Computed values

WIrCo2 (space group Cmcm) was studied in r2SCAN, where its magnetic moment equals 0.38 μ_B/atom.
Within SevenNet-0 (machine-learned potential), BaPbSnO4 (space group Cmc21) (remark: without LO-TO splitting) is found to have a highest phonon wavenumber at q = 0 (without LO–TO splitting) of 674 cm⁻¹.
Within PBEsol, NpGa3 (space group P4/mmm) (+2.25% uniaxial strain along [110], other dimensions held) (remark: not the ground state) is found to have a N(E) within ~0.4 eV of E_F of 1.740 states/eV per atom, a largest local magnetic moment (spin contribution) of 3.353 μ_B, a strain energy E_s of 4.687 meV per atom and a σ (uniaxial, tension positive) of 3.482 GPa. Experimentally, unstrained NpGa3 (Pm-3m) has an ordered moment of 1.56 μB (polycrystal, for Np, 237Np Mössbauer hyperfine field).
Within PBEsol, GaAlBSb3 (space group Cm, #8) is found to have a formation energy from the elements of 0.14 eV atom⁻¹.
NbCu2 (space group Immm) was studied in PET-OMat-S (machine-learned potential) (remark: doubtful: it relaxed to a cell whose proportions differ from the given one's by over 8%), where its mean atomic volume equals 14.0 Å^3/atom.
Within PBEsol, MgSn2HgSe4 (space group P2/m) is found to have a N(E) within ~0.4 eV of E_F of 0.220 states/eV per atom.
CdMn3Se2Te2 (space group R3m, #160) (at 0.5 GPa) was studied in PBEsol (remark: not the ground state), where its mean atomic volume equals 27.9 Å^3/atom.
CO2 (space group R-3c, #167) was studied in r2SCAN+rVV10 (remark: doubtful), where its orientationally averaged effective hole mass (harmonic average) equals 5.114 m_e.
ScHfGa4 (space group F-43m, #216) was studied in r2SCAN, where its reflectance at 589 nm equals 61.05 %, its refractive index at a wavelength of 589 nm equals 4.706, its extinction coefficient κ (λ = 589 nm) equals 3.971, its refractive index at a wavelength of 193 nm equals 0.996 and its extinction coefficient κ (λ = 193 nm) equals 2.794.
Within PBEsol, CeIr3B (space group Pm-3m, #221) (-2.4% biaxial strain in the (001) plane, other dimensions held) is found to have a magnetic moment of 0.02 μ_B/atom.
Co2AuCu2In (space group P3m1, #156) (at 16 GPa) was studied in PBEsol+DMFT, where its maximum long-time d-shell magnetic moment in the paramagnetic phase equals 0.538 μ_B, its largest instantaneous d-electron local moment equals 1.455 μ_B and its quasiparticle mass renormalisation equals 1.941.
Within HSE06, FeRuPt4Ni4 (space group P4mm, #99) (-0.75% biaxial strain in the (110) plane) is found to have a theoretical E_gap of 0.00 eV.
Within r2SCAN+rVV10, HfSeTe (space group P3m1, #156) is found to have a bulk modulus B_0 of 30 GPa.
Zr2CoNi (space group Amm2, #38) was studied in r2SCAN, where its a-axis lattice constant equals 4.042 Å, its unit cell dimension b equals 3.245 Å, its lattice parameter c equals 9.913 Å, its ρ equals 7.665 g/cm^3 and its mean NN distance equals 2.639 Å.
ordered Mg0.25Cd0.25Zn0.5S (space group R3m, #160) (+1.5% biaxial strain in the (0001) plane, other dimensions held) was studied in r2SCAN, where its effective mass of electrons equals 0.20 m_e.
Within TPSS, YbCu2 (space group Fd-3m, #227) (on the lattice of YbPt2) (remark: 4f moments left out) is found to have a magnetic moment of 0.00 μ_B/atom.